Simulation summary

PBE gives CoAuSi$_{2}$ in Pmn2$_{1}$ a cell length a of 3.511 Å, a b of 5.483 Å, a unit-cell edge length c of 5.945 Å, a volumetric mass density of 9.056 g/cm^3, a ⟨d$_{NN}$⟩ of 2.355 Å and a minimum first-shell distance around Si of 2.323 Å. r²SCAN+D4 gives Ga$_{4}$TeSe$_{2}$S in P3m1 (+3% biaxial strain in the (0001) plane) a calculated direct band gap of 0.464 eV. In experiments on unstrained NbO2 (I41/a), the volume is 11.72 Å³/atom (diffraction). LDA predicts that NbO$_{2}$ in I4$_{1}$/amd (-1.5% biaxial strain in the (110) plane) has a V/N of 11.2 Å³ per atom. PBEsol gives wurtzite AlAs (on the lattice of GaAs) a ⟨d$_{NN}$⟩ of 2.449 Å and an average Al-site bond length (4 nearest neighbors) of 2.452 Å. LDA predicts that Ga$_{2}$AlAs$_{2}$Sb in Cm (+1.5% shear strain between [001] and [010]) has a total energy per atom referenced to zero strain of 0.625 meV atom⁻¹ and a shear stress τ of 0.552 GPa. r2SCAN predicts that Co$_{2}$ZrSi$_{2}$ in I4/mmm (+1% biaxial strain in the (001) plane) has a mean density of states in a window of roughly ±0.2 eV centred on E$_{F}$ of 0.468 states/eV per atom. PET-OMat-S (machine-learned potential) gives Sc3Y2N5 in R-3m a C$_{44}$ of 128.4 GPa. PET-MAD-S 1.6+D3(BJ) (machine-learned potential) gives PbHfN$_{2}$ in P3m1 (remark: doubtful: the cell is unstable against strain in DFT) a C$_{11}$ of 164.4 GPa, a C$_{12}$ of 80.36 GPa, a C$_{13}$ of 10.35 GPa, a C$_{33}$ of 48.09 GPa and a C$_{44}$ of -5.72 GPa. PBEsol predicts that alpha-LiGaO$_{2}$ in R$\bar{3}$m (-1.5% uniaxial strain along [0001], other dimensions held) has a total energy per atom referenced to zero strain of 1.591 meV atom⁻¹ and a uniaxial stress (tension positive) of -3.291 GPa. SevenNet-l3i5 (machine-learned potential) predicts that μ-Nb6Fe7 in R-3m (-1% biaxial strain in the (0001) plane) has a V/N of 14.1 Å³ per atom. As measured, MnSi (P213) has an ordered moment of 0.4 μB (B20, for Mn, approximate, low-temperature helical phase). optB88-vdW predicts that B20 MnSi in P213 has a mean density of states in a window of roughly ±0.2 eV centred on E$_{F}$ of 0.681 states/eV per atom, an electron spin polarization in an energy window around E$_{F}$ of -39.73 % and a largest local spin magnetic moment μ$_{spin}$ of 0.956 μ_B. When unstrained Nb2O5 (C2/m) is measured, the volume is 14.64 Å³/atom (diffraction). PBE gives R-Nb$_{2}$O$_{5}$ (+1% biaxial strain in the (001) plane) (remark: doubtful: the pseudopotential, basis or grid may have caused an error) a V/N of 14.5 Å³ per atom. Experimentally, unstrained Ag2BiO3 (orthorhombic Pnn2) has a band gap of 1.25 eV (ceramic, spectroscopic ellipsometry). PBEsol gives Ag2BiO3 in Pc (+1.12% shear strain between [100] and [010]) (remark: doubtful: it relaxed to a cell whose proportions differ from the given one's by over 8%) a calculated energy band gap of 0.57 eV. rSCAN gives HfSeTe in P3m1 a mean density of states in a window of roughly ±0.2 eV centred on E$_{F}$ of 0.140 states/eV per atom. GW (G0W0 from PBE) predicts that InZnSiN$_{3}$ in Cc (+2.4% biaxial strain in the (001) plane) has a calculated direct band gap of 2.782 eV. rigid-ion Morse (force field) gives MgZnO$_{2}$ in R$\bar{3}$m (-2% biaxial strain in the (0001) plane) a V/N of 9.0 Å³ per atom. PBE predicts that MgZn$_{3}$O$_{4}$ in Cm (+4.5% biaxial strain in the (001) plane) has a cell length a of 12.49 Å, a b of 3.441 Å, a unit-cell edge length c of 5.526 Å, a volumetric mass density of 4.630 g/cm^3, a ⟨d$_{NN}$⟩ of 2.015 Å and a minimum first-shell distance around O of 1.999 Å. rSCAN predicts that Pd$_{2}$Ge in P6$_{3}$/mmc (at 2.5 GPa) has a mean density of states in a window of roughly ±0.2 eV centred on E$_{F}$ of 0.456 states/eV per atom. PBEsol gives Sc$_{2}$ZrAs$_{2}$S$_{2}$ in Pmmm (+3% biaxial strain in the (010) plane, other dimensions held) a ⟨d$_{NN}$⟩ of 2.639 Å, a minimum first-shell distance around As of 2.636 Å and a maximum first-shell bond length around arsenic of 2.730 Å. PBE+D3(BJ) gives Al$_{2}$SbAs in P$\bar{4}$m2 a C$_{13}$ of 45.74 GPa, a C$_{33}$ of 93.58 GPa, a C$_{44}$ of 44.77 GPa, a ν$_{VRH}$ of 0.261, an empirically predicted hardness H$_{V}$ of 5.302 GPa and a longitudinal sound speed in the polycrystalline material of 5.206 km/s. SevenNet-l3i5 (machine-learned potential) predicts that CsGaF$_{4}$ in I$\bar{4}$m2 has a bulk elastic modulus of 13 GPa. r2SCAN gives CdPbSi in P6$_{3}$/mmc a volumetric mass density of 8.138 g/cm^3, a ⟨d$_{NN}$⟩ of 2.963 Å, a cell length a of 5.258 Å, a unit-cell edge length c of 5.926 Å and an average Cd-site bond length (14 nearest neighbors) of 3.319 Å. GFN1-xTB (tight binding) gives GaAl7As8 in C2/m (-1.5% uniaxial strain along [100]) (remark: doubtful: it relaxed to a cell whose proportions differ from the given one's by over 8%) a total energy per atom referenced to zero strain of 1.128 meV atom⁻¹ and a uniaxial stress (tension positive) of -2.063 GPa. optB88-vdW gives Hf$_{2}$ZrS$_{6}$ in C2/m a calculated energy band gap of 0.78 eV.